DFT results

optB86b-vdW gives CrBr3 [R-3] an atomic volume of 26.3 Å^3/atom. As measured, CrBr3 (R-3) has a volume of 25.74 Å³/atom (diffraction).
revPBE gives tellurium-I a calculated direct band gap of 0.53 eV. As measured, it has a band gap of 0.33 eV (0 K).
HSEsol gives antimonselite (antimony triselenide) (remark: without LO-TO splitting) a top zone-centre optical mode of 239 cm⁻¹. In experiments on Sb2Se3 (Pnma), the highest zone-centre phonon is 213.3 cm⁻¹ (orthorhombic Pbnm, single crystal, Raman spectroscopy).
HSEsol gives wurtzite cadmium sulphide [P63mc] an ion-clamped dielectric constant of 5.22. When CdS (P63mc) is measured, the electronic permittivity is 5.23.
r2SCAN+rVV10, corrected for spin-orbit coupling gives chalcostibite copper antimony disulfide a calculated band gap Eg of 0.97 eV. In the lab, it shows a band gap of 1.4 eV (powder, diffuse reflectance).
r²SCAN gives K2FeGe3Se8 [P21] an atomic volume of 29.6 Å^3/atom. Experimentally, it has a volume of 28.22 Å³/atom (153 K, diffraction).
HSE06 predicts that ScAg2 [I4/mmm] has an atomic volume of 18.8 Å^3/atom.
revPBE+D3 predicts that CaMg2Bi2 [P-3m1] has a length of lattice vector a of 4.688 Å and a unit-cell parameter c of 7.525 Å. Measurements on CaMg2Bi2 (P-3m1) find a = 4.73, c = 7.68 Å (Al2CaSi2 type, X-ray diffraction).
BLYP predicts that NdScO3 [Pnma] has an ion-clamped dielectric constant of 4.79.
LDA predicts that MnP-type IrSi [Pnma] has an atomic volume of 13.8 Å^3/atom. In experiments on it, the volume is 13.99 Å³/atom (diffraction).
revTPSS predicts that scheelite-type calcium molybdate [I41/a] (remark: without LO-TO splitting) has a top zone-centre optical mode of 869 cm⁻¹. As measured, it has a highest zone-centre phonon of 879 cm⁻¹ (spontaneous Raman).
r2SCAN+rVV10 gives chromium monosulfide [C2/c] (remark: in its own antiferromagnetic order) a net magnetic moment μ of 0.00 μ_B/atom.
r²SCAN gives tetragonal thallium monoselenide an atomic volume of 29.4 Å^3/atom. Experimentally, it has a volume of 28.02 Å³/atom (diffraction).
revPBE gives cubic CaTiO3 [Pm-3m] a formation energy per atom of -2.91 eV/atom. Experimentally, CaTiO3 (Pnma) has a formation enthalpy of -1660 kJ/mol (298 K).
revPBE+D3 predicts that cadmium indium sulfide [Fd-3m] (remark: of the electrons alone, at long wavelengths) has a n of 2.63 and a double refraction of 0.000. As measured, it has a refractive index of 2.55.
PBEsol, harmonic, on the crystal relaxed again in that gives stannite CCoTS (remark: without LO-TO splitting) a top zone-centre optical mode of 336 cm⁻¹.
r2SCANh gives L12 PtCu3 an atomic volume of 12.5 Å^3/atom.
BLYP gives Ba [Im-3m] a second-order elastic constant C33 of 10.6 GPa, a second-order elastic constant C44 of 9.1 GPa and a second-order elastic constant C66 of 9.1 GPa. Measurements on Ba (Im-3m) find a C44 of 9.5 GPa (300 K, inelastic neutron scattering).
r2SCAN+rVV10 with independent particles and HSE06's gap, where absorption reaches 1 per μm gives silver(I) iodide [F-43m] (on the r2SCAN+rVV10 structure) a calculated optical gap E_opt of 2.52 eV. In the lab, AgI (F-43m) shows a band gap of 2.8 eV (zincblende).
LDA gives potassium ferrite [Pbca] a length of lattice vector a of 5.378 Å, a unit-cell parameter b of 10.823 Å and a unit-cell parameter c of 15.572 Å. In the lab, it shows a = 5.577, b = 11.227, c = 15.89 Å (diffraction, on the paper's own axes).
MACE-MPA-0 (a learned potential that was trained on PBE), at its own relaxed structure and not DFT's predicts that cryolite (sodium aluminum fluoride) has a formation energy per atom of -3.12 eV/atom. Measurements on it find a formation enthalpy of -3297 kJ/mol (cryolite, monoclinic, 298 K).
vdW-DF-cx gives Ru2VSi [Fm-3m] (remark: in its own antiferromagnetic order) a net magnetic moment μ of 0.00 μ_B/atom.
B3LYP gives scheelite-type strontium molybdate [I41/a] (remark: without LO-TO splitting) a top zone-centre optical mode of 910 cm⁻¹. As measured, SrMoO4 (I41/a) has a highest zone-centre phonon of 886 cm⁻¹ (powder, FT-Raman).
GGA-PBEsol predicts that Tl6SI4 [P4/mnc] has an atomic volume of 35.6 Å^3/atom. When it is measured, the volume is 36.69 Å³/atom (293 K, diffraction).
r2SCAN+U gives cubic spinel cadmium chromite (remark: the highest of several; with HSE06's ε∞) a LO phonon frequency at Γ of 689 cm⁻¹.
r2SCAN0 gives alpha-gadolinium metal a Gd spin moment of 7.68 Bohr magnetons. Experimentally, it has an ordered moment of 6.44 μB (single crystal, for Gd, local 4f moment by spin density integration, below saturation at unstated measurement temperature, excludes conduction electron polarization, polarized neutron diffraction).
HSE06 predicts that jeppeite (potassium hexatitanate) [C2/m] (on the r2SCAN structure) has a calculated band gap Eg of 4.49 eV. As measured, it has a band gap of 3.5 eV (powder).
revPBE+D3 gives ilmenite-type cobalt(II) titanate (remark: D3 may have made this false; in its own antiferromagnetic order) a net magnetic moment μ of 0.00 μ_B/atom.
RPA gives orthorhombic dinickel silicide (on the r2SCAN structure) a formation energy per atom of -0.44 eV/atom. In the lab, Ni2Si (Pnma) shows a formation enthalpy of -34.1 kcal/mol (orthorhombic, 298 K).
rev-vdW-DF2 gives tetragonal thallium indium diselenide an atomic volume of 28.2 Å^3/atom. As measured, TlInSe2 (I4/mcm) has a volume of 27.90 Å³/atom (diffraction).
HSE06 predicts that w-indium(III) nitride (on the r2SCAN structure) (remark: on the structure from r²SCAN, of the electrons alone, at long wavelengths) has a n of 2.70 and a double refraction of 0.0378. Measurements on InN (P63mc) find a refractive index of 3.12 (near the band-gap wavelength).
rVV10 predicts that permingeatite (Cu3SbSe4) has a length of lattice vector a of 5.765 Å and a unit-cell parameter c of 11.513 Å. When Cu3SbSe4 (I-42m) is measured, a = 5.658, c = 11.258 Å (polycrystal, XRD).